DFT results

When the cesium zinc arsenide CsZnAs (space group Imma) (gap: HSE06, wavelength: 589, thickness: 500) is calculated with r2SCAN with independent particles and HSE06's gap, where absorption reaches 1 per μm, the E(α = 1 μm⁻¹) is 1.76 eV.

We ran r2SCAN on Li2KBO3 (space group Amm2) and found that its volume per atom is 14.7 Å3/atom. When Li2KBO3 (Pnma) is measured, the volume is 11.82 Å³/atom (diffraction).

We ran r2SCAN on Al2Rb2As2O7 (space group P-3m1) and found that its formation enthalpy is -2.32 eV atom⁻¹.

When the indium aluminum nitride InAl2N3 (space group Cmc21) is calculated with a calculation of effective masses (r2SCAN on HSE06's structure, without spin-orbit coupling), the average hole effective mass is 1.58 m_0, the conduction-band density of states effective mass is 0.28 m_0, the effective electron mass m_n* in the direction of lowest mass is 0.28 m_0, the effective electron mass m_n* in the direction of largest mass is 0.29 m_0, the energy separation to the next conduction band at the CBM is 2.41 eV and the hole DOS mass is 2.01 m_0.